DFT results

Task: estimate the vdW-DF-C09 result for Co2CrGaO6 in R3, rhombohedral (-0.8% biaxial strain in the (0001) plane).
Answer: magnetic moment 0.30 μB/atom

Q: What does r2SCAN meta-GGA give for FePt6Ni in P4/mmm, tetragonal?
A: The magnetic moment is 0.24 μB/atom.

Q: What does rVV10 give for C16H28CuN2O2 in C2/c, monoclinic?
A: The magnetic moment is 0.02 μB/atom.

Task: estimate the HSE06 hybrid DFT result for Ba2SrMnO6 in Fm-3m, cubic.
Answer: magnetic moment 0.10 μB/atom

Q: What does r2SCAN meta-GGA give for Ti4CrAlN2 in P-6m2, hexagonal?
A: The magnetic moment is 0.39 μB/atom.

Experimentally, unstrained Mn2CoAl (F-43m) has a saturation moment per atom of 0.4825 μB (polycrystal, spontaneous magnetisation from isotherms at 2 K up to 10 T).
Q: What does HSE06 hybrid DFT give for Mn2CoAl in F-43m, cubic (+0.75% biaxial strain in the (110) plane)?
A: The magnetic moment is 2.02 μB/atom.

Task: estimate the r²SCAN+D3(BJ) result for C12H12Br2Cl2CuN2 in P-1, triclinic (+3% biaxial strain in the (001) plane).
Answer: magnetic moment 0.03 μB/atom

Task: estimate the PBEsol+SOC result for Co3Pd2 in P4/mmm, tetragonal (on the lattice of Co3Ni2).
Answer: magnetic moment 1.13 μB/atom

Q: What does r2SCAN meta-GGA give for GdAlH6 in R-3m, rhombohedral?
A: The magnetic moment is 0.88 μB/atom.

Task: estimate the r2SCAN meta-GGA result for FeCo3Ni3 in R3m, rhombohedral.
Answer: magnetic moment 1.47 μB/atom

As measured, BiFeO3 (perovskite) has a saturation moment per atom of 0.01 μB (in a saturating field, 5 K, weak ferromagnetism of canted antiferromagnet, epitaxial film, SQUID magnetometry).
Task: estimate the MS-PBEl result for beta-BiFeO3 in Pnma (at 6 GPa) (remark: not the ground state; doubtful: the run may have ended in a false, metastable or unconverged electronic or spin state).
Answer: magnetic moment 0.60 μB/atom

Q: What does LDA (VWN) give for CoPt3Al2 in P4mm, tetragonal (remark: doubtful)?
A: The magnetic moment is 0.07 μB/atom.

Q: What does sX-LDA give for V2MoSe6 in P-6m2, hexagonal?
A: The magnetic moment is 0.26 μB/atom.

Q: What does PBE+U give for AgCuNiO2 in Pnma, orthorhombic?
A: The magnetic moment is 0.40 μB/atom.

Q: What does GGA-PBEsol give for CrRh2Pb in I4/mmm, tetragonal (+2% biaxial strain in the (001) plane, other dimensions held)?
A: The magnetic moment is 0.00 μB/atom.

Q: What does HSE06 hybrid DFT give for RbRuO3 in P21/c, monoclinic (remark: not the ground state; doubtful)?
A: The magnetic moment is 0.20 μB/atom.

Task: estimate the SCAN+rVV10 result for VSTe in I212121.
Answer: magnetic moment 0.33 μB/atom

Task: estimate the SOGGA result for Ti5Mo4Co in P4/mmm, tetragonal.
Answer: magnetic moment 0.03 μB/atom

Task: estimate the optB88-vdW+U result for Sc2MnTiO6 in R3, rhombohedral.
Answer: magnetic moment 0.50 μB/atom

Q: What does GGA-PBEsol give for CaMnAlIn2 in P4/mmm, tetragonal (on the lattice of BaMnAlIn2) (remark: doubtful)?
A: The magnetic moment is 0.00 μB/atom.

Q: What does r2SCAN meta-GGA give for ScMnNi4 in F-43m?
A: The magnetic moment is 0.92 μB/atom.

Task: estimate the r²SCAN+rVV10 result for Ti2W2AgCu5 in P4mm, tetragonal.
Answer: magnetic moment 0.06 μB/atom

Task: estimate the vdW-DF2 result for BaMn2Sn2 in I4/mmm, tetragonal.
Answer: magnetic moment 0.00 μB/atom

Task: estimate the DFT-LDA result for inverse Heusler Mn2CoSi.
Answer: magnetic moment 0.75 μB/atom

Q: What does HSE06 hybrid DFT give for VPd6In in P4/mmm, tetragonal?
A: The magnetic moment is 0.24 μB/atom.

Task: estimate the r2SCAN meta-GGA result for MoSbF6 in R-3, rhombohedral (on the lattice of MoBiF6).
Answer: magnetic moment 0.38 μB/atom

Q: What does GGA-PBEsol give for Mn4NO in I41md (remark: not the ground state)?
A: The magnetic moment is 1.37 μB/atom.

Q: What does GGA-PBEsol give for MnNiGa2 in P4/mmm (on the lattice of MnPdGa2)?
A: The magnetic moment is 0.58 μB/atom.

Q: What does r2SCAN meta-GGA give for double perovskite Ba2GdSbO6?
A: The magnetic moment is 0.70 μB/atom.

Task: estimate the DFT-LDA result for NiAlCl6 in C2/m.
Answer: magnetic moment 0.12 μB/atom

Task: estimate the vdW-DF-cx result for vanadium diselenide in R3m, rhombohedral (at 0.5 GPa).
Answer: magnetic moment 0.29 μB/atom

Task: estimate the HSE06 hybrid DFT result for SrCaNi4F12 in C2/m (-1% biaxial strain in the (001) plane).
Answer: magnetic moment 0.44 μB/atom